First-principles data

YClAt2 (R3m) by PET-MAD-S 1.6+D3(BJ) (machine-learned potential) → volume per atom 37 Å³ per atom
Hf2TlC MAX phase, uniaxial strain ε = +3% along [0001] by r2SCAN → density of states within about 0.2 eV of the Fermi energy 0.225 states/eV per atom, energy difference ΔE with respect to the unstrained lattice 10.47 meV/atom, tension-positive uniaxial stress 6.368 GPa
tetragonal ZnAt2 (I-42d) by r2SCAN+rVV10 (remark: doubtful: it includes the strain energy of another functional's geometry) → E_f -0.7 eV/atom
rhombohedral ordered In0.25Al0.75N (R3m) by r2SCAN → elastic stiffness c33 426.5 GPa, elastic stiffness c44 80.91 GPa, VRH Poisson's ratio 0.273, estimated Vickers hardness (empirical correlation) 15.19 GPa, polycrystalline P-wave velocity 8.464 km s⁻¹, speed of sound (shear waves, polycrystal) 4.732 km s⁻¹
orthorhombic Ta2O5 (Pbam), uniaxial strain ε = -1% along [100] by PBEsol → volume per atom 17 Å³ per atom; vs measured: unstrained Ta2O5 (Pmmm): volume = 12.73 Å³/atom (diffraction)
NiCu3Al (I4mm), at 2.5 GPa by vdW-DF-cx → density of states within about 0.2 eV of the Fermi energy 0.430 states/eV per atom
cubic TaGe (Fm-3m) by MS1 → density of states within about 0.2 eV of the Fermi energy 0.605 states/eV per atom, average Fermi velocity 6.148 10⁵ m/s
trigonal CsRbCdFeH6 (P3m1) by optB88-vdW → m_e* 1.53 m_e